First-principles data

Compound & Space group & System & measured & Functional & Remark & Result \\
\hline
tetradecafluoropentacene & #14 & biaxial ε$_∥$ = -3%, (010) plane & C22F14 (P21/c): optical gap = 1.78 eV (film, spectroscopic ellipsometry) & HSE06+D3 & - & theoretical bandgap energy 1.28 eV \\
CdSc2SiO6 & R3 & on the lattice of CdIn2SiO6 & - & r2SCAN & doubtful: the result may have an error that comes from the set-up or the analysis & avg. 1NN shell distance (Sc site) 2.151 angstrom \\
VMoWReSe8 & Pmm2 & - & - & PBEsol+DMFT & - & largest persistent d-electron local moment in the paramagnet 0.349 Bohr magnetons; highest instantaneous on-site magnetic moment of the d electrons 1.862 Bohr magnetons; effective mass enhancement 1.121 \\
ordered VS$_{0.5}$Se$_{1.5}$ & #31 & biaxial ε$_∥$ = -1.5%, (001) plane & - & PBEsol+DMFT & - & largest persistent d-electron local moment in the paramagnet 0.618 Bohr magnetons; highest instantaneous on-site magnetic moment of the d electrons 1.907 Bohr magnetons; effective mass enhancement 1.566 \\
D0a NbPt$_3$ & - & - & - & LDA & - & DOS within ~0.2 eV of E$_F$ 0.605 states/eV per atom \\
CuFe2Se4 & C2/m & - & - & r2SCAN & - & atomic volume 18.3 Å3/atom \\
CuInTe2 & I-42d & -1.5% uniaxial strain along [001] & unstrained CuInTe2 (chalcopyrite, I-42d): density = 6.1 g/cm³; unstrained CuInTe2 (tetragonal, I-42d): a = 6.179, c = 12.36 Å & HSE06 & - & length of lattice vector a 6.280 angstrom; length of lattice vector c 12.35 angstrom; D$_{calc}$ 5.915 g cm⁻³; average nearest-neighbour interatomic distance 2.657 angstrom; distance from indium to the closest atom in its first coordination shell 2.809 angstrom; longest In–X distance (X = first-shell neighbor) 2.809 angstrom \\
KBrF2 & R-3m & - & - & r2SCAN & - & second-order elastic constant C$_{44}$ -3.17 GPa \\